Simulation summary

r2SCAN run on WSSe, free-standing 2D crystal (remark: doubtful: it includes the strain energy of another functional's geometry) finished: E_form = -0.74 eV per atom
HSE06@PBE run on InAl₅N₆ [P3m1] finished: computed direct band gap = 2.521 eV
PBE run on SrPbHf₂O₆ [P4/mmm] finished: unit-cell parameter a = 4.144 Å, lattice constant c = 8.293 Å, density ρ = 8.717 g cm⁻³, average nearest-neighbor distance = 2.240 Å
rVV10 run on α-germanium(II) telluride [R3m] finished: bulk modulus K = 33 GPa; vs experiment: bulk modulus 36.7 GPa (resonant ultrasound spectroscopy at room temperature)
PBEsol run on HfSeTe, sheet, on the lattice of VSeTe finished: average nearest-neighbor distance = 2.691 Å, vertical height h between the lowest and highest atoms = 3.813 Å, mean bond length between the Hf site and its 6 nearest neighbours = 2.743 Å
LDA run on Sr₂BiTaO₆ [R3̄] (remark: doubtful) finished: me* = 0.82 m₀
SevenNet-0 (machine-learned potential) run on Mg₃SnO₄ [Pm3̄m] finished: average volume per atom = 12.0 A^3/atom
PBEsol run on Zr₅CN₄ [R3̄m] finished: average volume per atom = 12.0 A^3/atom
r2SCAN run on CdMnS₂ [Cm] finished: maximum atom-resolved spin moment = 4.250 μ_B
SevenNet-0 (machine-learned potential) run on WAl₄ [I4/m], +2.4% biaxial strain in the (100) plane finished: average volume per atom = 15.4 A^3/atom
PBEsol run on Sc₂GaN₃ [I4/mmm] finished: computed energy gap = 0.32 eV
PBEsol run on PtNi [P4/nmm] (remark: doubtful: it includes the strain energy of another functional's geometry) finished: E_form = -0.01 eV per atom; vs experiment: PtNi (P4/mmm): formation enthalpy -19 kJ/mol (298 K, calorimetry)
SevenNet-0 (machine-learned potential) run on ordered Ta₀.₅Nb₀.₅Mn₂ [F4̄3m] (remark: without LO-TO splitting) finished: highest-frequency Γ mode without LO–TO splitting = 280 cm⁻¹
PBE run on Sc3InN4 [C2/m], -3% biaxial strain in the (001) plane finished: average volume per atom = 11.4 A^3/atom
PW91 run on IrRuCl₆, free-standing 2D crystal, +2% uniaxial strain along a shortest lattice vector, other dimensions held finished: net spin moment = 0.12 μ_B/atom
PBEsol run on PdNi₆In₅ [Imm2], +2% biaxial strain in the (001) plane finished: density of states within about 0.4 eV of the Fermi energy = 0.635 states/eV per atom, energy relative to the unstrained structure = 7.731 meV/atom, direction-averaged in-plane stress σip (positive for tension) = 3.695 GPa
SevenNet-l3i5 (machine-learned potential) run on ordered Sn₀.₂₅Si₀.₇₅C [Amm2], +0.8% uniaxial strain along [100] finished: energy relative to the unstrained structure = 0.719 meV/atom, applied uniaxial stress (σ > 0 for tension) = 2.422 GPa
PBE run on CoNi₂Cu [P2/m], -0.8% uniaxial strain along [010] finished: net spin moment = 0.68 μ_B/atom
PET-OMat-S+D3(BJ) (machine-learned potential) run on ZrSSe [P3m1] finished: E_form = -1.51 eV per atom
MACE-MPA-0 (machine-learned potential) run on Lu₃NiGa₅ [P6̄2m] finished: average volume per atom = 18.4 A^3/atom
GFN1-xTB (tight binding) run on Cu₃AuCl₄ [I4/mmm] finished: minimum optical phonon frequency ω_min at the Γ point (imaginary modes negative) = 21.65 cm⁻¹
PET-OMat-S (machine-learned potential) run on Sc₂InAl₃N₆ [Cm], -4.5% biaxial strain in the (001) plane, other dimensions held finished: energy relative to the unstrained structure = 73.95 meV/atom, direction-averaged in-plane stress σip (positive for tension) = -28.60 GPa
r2SCAN run on RbWO₃ [Pm3̄m] finished: average volume per atom = 12.5 A^3/atom
MACE-MPA-0 (machine-learned potential) run on C15 ScAl₂ [Fd3̄m] finished: bulk modulus K = 98 GPa